First-principles data

formula, space group, case, method, remark, result, experiment
orthorhombic Zr₂VRu₃Si₃, "Amm2, No. 38", "+2.4% equibiaxial strain in (001), other strain components zero", DFT-PBE, -, mean distance to the nearest neighbour 2.563 Å; shortest distance from Ru to its first shell of neighbours 2.447 Å; longest distance from Ru to its first shell of neighbours 3.092 Å, -
hexagonal FeCo₃, "P6̄m2, No. 187", -, WC, doubtful: it includes the strain energy of another functional's geometry, formation energy 0.1 eV/atom, -
tetragonal In₂MnZrTe₄, "I4̄2m, No. 121", -, DFT-PBEsol, -, magnetic moment 0.0 μB/atom, -
rhombohedral YFeO₃, "R3c, No. 161", -, revPBE, doubtful: it includes the strain energy of another functional's geometry, formation energy -2.4 eV/atom, -
rhombohedral AuInSeTe, "R3m, No. 160", "uniaxial [0001] strain of +2.4%, laterally clamped", DFT-PBE, -, density of states within about 0.2 eV of the Fermi level 0.209 states/eV per atom; mean Fermi velocity 4.280 10⁵ m/s, -
GeTi2SnO6, Fm-3m, -, DFT-PBEsol, -, volume 12 Å³/atom, -
orthorhombic SiTe₂, "Ibam, No. 72", -, PBE0, "doubtful: the step to a band edge, which was taken from another method's bands, may not hold here", computed band gap 1.0 eV, -
orthorhombic Pt₁₀HgPbSi₂, "Pmmm, No. 47", (100) in-plane biaxial strain of -0.5%, DFT (LDA), -, density of states within about 0.4 eV of the Fermi level 0.435 states/eV per atom, -
rhombohedral ordered Sn₀.₂₅Si₀.₇₅, "R3m, No. 160", -, DFT-PBE, -, density 3.514 g/cm³; mean distance to the nearest neighbour 2.430 Å; lattice constant a 4.071 Å; lattice constant c 20.05 Å; mean distance from the Sn site to its 4 nearest neighbours 2.567 Å, -
tetragonal Sr₂ZrNbO₆, "I4/m, No. 87", (100) in-plane biaxial strain of +1.2%, DFT (LDA), -, volume 13 Å³/atom, -
orthorhombic Ru₃NiRh₂Al₆, "Cmmm, No. 65", -, DFT-PBEsol, -, density of states within about 0.4 eV of the Fermi level 0.429 states/eV per atom, -
cubic ZrO₂, -, under 4 GPa pressure, SevenNet-0 (machine-learned potential), -, volume 11 Å³/atom, ZrO2 (Fm-3m) at ambient pressure: volume = 11.34 Å³/atom (diffraction)
HfMoSi2C4, P3m1, -, RPBE, doubtful: it includes the strain energy of another functional's geometry, formation energy 0.0 eV/atom, -
rhombohedral ZrVN₂, "R3̄m, No. 166", -, DFT (r2SCAN), -, volume 10 Å³/atom, -
Si-III, -, -, vdW-DF2, doubtful, elastic Debye temperature 642.2 K, "Debye temperature = 517 K (polycrystal, calorimetric, low-temperature heat capacity)"
CuBiO2, P4mm, at 8 GPa, DFT-PBE, -, volume 14 Å³/atom, -
rhombohedral ordered HgS₀.₅Te₀.₅, "R3m, No. 160", -, DFT-PBE, -, density of states within about 0.2 eV of the Fermi level 0.072 states/eV per atom, -
VReTe4, P-6m2, at 3 GPa, rVV10, -, volume 25 Å³/atom, -
monoclinic HfZrCN, "P2₁/m, No. 11", under +1.12% shear between [100] and [010], DFT-PBEsol, -, density of states within about 0.2 eV of the Fermi level 0.255 states/eV per atom; energy relative to the unstrained cell 0.881 meV/atom; shear stress 2.096 GPa, -
Sb₂SeTe₂, -, freestanding sheet, DFT-PBEsol, doubtful, ionization potential 4.9 eV, -
TiPtSTe₃, -, freestanding sheet, r²SCAN+rVV10, -, computed band gap 0.0 eV, -
Hg, P6/mmm, -, DFT-PBE, -, density 11.04 g/cm³, "Hg (solid, R-3m): density = 14.26 g/cm³ (single crystal, 227 K)"
monoclinic Au₁₀InBi, "C2, No. 5", (100) in-plane biaxial strain of -1%, PET-OMat-S (machine-learned potential), -, "energy relative to the unstrained cell 0.947 meV/atom; mean in-plane stress, positive in tension -0.795 GPa", -
trigonal GaAl₂N₃, "P3̄m1, No. 164", (0001) in-plane biaxial strain of -1.2%, SevenNet-l3i5 (machine-learned potential), -, "energy relative to the unstrained cell 4.981 meV/atom; mean in-plane stress, positive in tension -7.786 GPa", -
trigonal AgCuCl₂, "P3m1, No. 156", -, GFN1-xTB (tight binding), -, bulk modulus 48 GPa, -
spinel Y₂CdS₄, -, -, vdW-DF-cx, -, electron effective mass 0.22 m_e, -
alpha-ZrNCl, -, -, MACE-MPA-0+D3(BJ) (machine-learned potential), -, bulk modulus 35 GPa, -
cubic perovskite GeTiO₃, -, -, DFT-PBEsol, -, lowest optical phonon at the zone centre (negative if imaginary) -239.6 cm⁻¹; mean electronic relative permittivity 9.740; long-wavelength refractive index (mean over directions) 3.121; birefringence (extraordinary less ordinary index) 0.000, -
orthorhombic ordered In₀.₅Ga₀.₅P, "Pmn2₁, No. 31", under uniaxial strain of -2% in the [100] direction, MACE-MPA-0+D3(BJ) (machine-learned potential), -, "energy relative to the unstrained cell 2.785 meV/atom; uniaxial stress, positive in tension -1.953 GPa", -
W2MoSi6, C222, "+2% biaxial strain in the (001) plane, other dimensions held", DFT-PBEsol, -, lowest optical phonon at the zone centre (negative if imaginary) 147.9 cm⁻¹, -
HfSi3O8, C2, -, DFT-PBE, -, computed band gap 5.2 eV, -
ScInN2, Cm, -, PET-OMAD-S (machine-learned potential), -, bulk modulus 181 GPa, -